Calculated properties

crystal & symmetry & system & functional & calculated band gap [eV] & experimental value \\
\hline
BiTaO4(110) & I41/amd, No. 141 & 10.5 Å film & PBEsol & 3.03 & bulk BiTaO4 (P-1): band gap = 3.06 eV (powder, UV-vis diffuse reflectance) \\
In2AlAs3(11-20) & P3m1, No. 156 & 6.4 Å film & LDA & 0.48 & - \\
Ti4NbRuC3N3 & Pm, No. 6 & - & PBEsol & 0.00 & - \\
γ-AlH3(100) & - & 8.1 Å film & PBEsol & 2.45 & bulk AlH3 (R-3c): optical gap = 3.72 eV (powder, UV-vis diffuse reflectance absorption edge) \\
PdAu & - & thin film exposing the (11-20) face, about 8 Å thick & PBEsol & 0.00 & - \\
C & Fd-3m, No. 227 & - & PBEsol & 4.13 & band gap = 5.47 eV (diamond, 300 K) \\
In5P3Sb2 & Imm2 & (100) surface, 6.5 Å film & r²SCAN+D3(BJ) & 0.78 & - \\
MgCd3O4 & Amm2 & (010) surface, 13.0 Å film & r²SCAN+D3(BJ) & 0.77 & - \\
Ga2SeS & P-3m1, No. 164 & - & HSE06@PBE & 1.99 & - \\
CaZnF4 & P4/mmm, No. 123 & - & PBEsol & 4.21 & - \\
Al5P2As3(010) & Cm, No. 8 & 7.9 Å film & revPBE+D3(BJ) & 1.24 & - \\
β-Si3N4 & P63/m & - & GLLB-SC & 7.09 & Si3N4 (amorphous): band gap = 5.0 eV (stoichiometric) \\